ZrSiS (space group P4/nmm); r2SCAN; resistivity ρ$_{a}$ at room temperature 14 uOhm cm; resistivity ρ$_{c}$ at room temperature 100 uOhm cm [experiment: resistivity = 15 μΩ cm (tetragonal layered, single crystal, in the basal plane, 300 K, electrical transport), resistivity = 19.4 μΩ cm (tetragonal layered, single crystal, in the basal plane, 300 K, electrical transport)]
ZrRhGe (space group Pnma, orthorhombic); r2SCAN; resistivity ρ$_{a}$ at room temperature 100 uOhm cm; 300 K resistivity in the b direction 76 uOhm cm; resistivity ρ$_{c}$ at room temperature 69 uOhm cm
La$_{8}$As$_{3}$SeS$_{4}$ (space group R$\bar{3}$m, rhombohedral); r2SCAN; resistivity ρ$_{a}$ at room temperature 29 uOhm cm; resistivity ρ$_{c}$ at room temperature 24 uOhm cm
Nb$_{2}$B$_{3}$ (space group Cmcm, orthorhombic); r2SCAN; resistivity ρ$_{a}$ at room temperature 12 uOhm cm; 300 K resistivity in the b direction 17 uOhm cm; resistivity ρ$_{c}$ at room temperature 9.1 uOhm cm